| Compound | Symmetry | Case | Theory | Remark | Result | observed |
|---|---|---|---|---|---|---|
| Pb2WTeO8 | I-4 | - | DFT (r2SCAN) | - | mean electron mass 1.38 electron masses | - |
| body-centered cubic Nb | - | - | DFT-PBE | - | volume 18.1 Å³ per atom | volume = 18.56 Å³/atom (diffraction) |
| CuAl3 | C2/m | +2.4% uniaxial strain along [100], other dimensions held | DFT (LDA) | - | calculated band gap 0.00 eV | - |
| InGa2Al3P6 | Cm | -0.8% uniaxial strain along [001] | DFT-PBEsol | - | longest distance from P to its first shell of neighbours 2.527 Å; mean transverse strain 0.270 % | - |
| Cd2HgS2Se | P3m1 | - | DFT-PBE | - | elastic constant C44 13.52 GPa | - |
| WC-type NbN | P-6m2 | - | DFT (r2SCAN) | - | density of states within about 0.2 eV of the Fermi level 0.085 states/eV per atom; energy relative to the rocksalt structure -230.3 meV/atom | - |
| MoReS4 | Cm | - | PBE+D3(BJ) | - | density of states within about 0.2 eV of the Fermi level 0.445 states/eV per atom | - |
| La2Pd3IrSi4 | P4mm | - | PET-MAD-S 1.6 (machine-learned potential) | without LO-TO splitting | top optical phonon 304 cm⁻¹ | - |
| ZrSe2 | P21/c | - | PBE+D3(BJ) | - | energy relative to the Pca21 structure -33.23 meV/atom | - |
| Ga2PAs | Ima2 | - | PET-OMat-S (machine-learned potential) | - | volume 22.3 Å³ per atom | - |
| SiSn | Pmma | - | PET-OMAD-S (machine-learned potential) | - | lowest optical phonon at the zone centre (negative if imaginary) 59.58 cm⁻¹ | - |
| AlB3N4 | Imm2 | - | r2SCAN+D3(BJ) | - | volume 9.9 Å³ per atom | - |
| Zn2Cd2HgSe5 | P3m1 | - | PET-MAD-S 1.6 (machine-learned potential) | - | shear modulus (Hill average) 18.42 GPa; Young's modulus (Hill average) 49.38 GPa; elastic constant C11 74.19 GPa; elastic constant C12 38.78 GPa; elastic constant C13 35.48 GPa; elastic constant C33 98.11 GPa | - |
| HfZrN2 | P-6m2 | +3% biaxial strain in the (0001) plane, other dimensions held | DFT (r2SCAN) | - | density of states within about 0.4 eV of the Fermi level 0.236 states/eV per atom | - |
| Fe2PtPd | I4/mmm | - | DFT-PBE | - | energy of formation -0.19 eV per atom | - |
| Ba2ZrPbO6 | P4/mmm | on the lattice of Ba2TiPbO6 | DFT-PBEsol | - | calculated smallest direct gap 1.399 eV | - |
| Ga2CS | P3m1 | - | DFT-PBEsol | - | lattice constant c 6.105 Å; density 4.807 g/cm³ | - |
| CaSrSn2O6 | P4/mmm | at 1.5 GPa | TPSS | doubtful | hole mass (harmonic mean over directions) 0.995 m_e | - |
| Sc2InAl3Cd3O12 | Cm | - | SevenNet-0 (machine-learned potential) | - | energy of formation -2.36 eV per atom | - |
| Li3Ag2CrF8 | R-3m | - | PBE+U | - | calculated gap between filled and empty bands at the mesh's k-points, which can be wider than the band gap (0 if under 0.1 eV) 2.56 eV | - |
| HfNbTi2O8 | Cmm2 | - | SevenNet-0 (machine-learned potential) | without LO-TO splitting | top optical phonon 662 cm⁻¹ | - |
| thiogallate-type CdAl2Se4 | - | +1.6% biaxial strain in the (001) plane | DFT-PBEsol | - | lowest optical phonon at the zone centre (negative if imaginary) 63.99 cm⁻¹; mean electronic relative permittivity 6.445; long-wavelength refractive index (mean over directions) 2.539 | - |
| alpha-NiS | P63/mmc | started as P63/mmc | DFT-PBEsol | - | density of states within about 0.2 eV of the Fermi level 0.661 states/eV per atom; mean Fermi velocity 3.348 10⁵ m/s | - |
| InGaPSb | P3m1 | -1.2% biaxial strain in the (0001) plane | DFT-PBE | doubtful: the gap is so narrow that the bands may be crossed or inverted | calculated smallest direct gap 0.024 eV | - |